NH4NbO(C2O4)2·4H2O (P21/m): calculated and measured properties

### Volume
| source | value | notes |
|---|---|---|
| expt. | 9.36 Å³/atom | 153 K, diffraction |
| r²SCAN+rVV10 | 8.86 Å³/atom | calculated |